Calculated properties

In experiments on PrNiO3 (Pnma), the volume is 11.08 Å³/atom (diffraction). r²SCAN gives PrNiO3 perovskite (Pnma, No. 62) an average volume per atom of 11 Å^3/atom.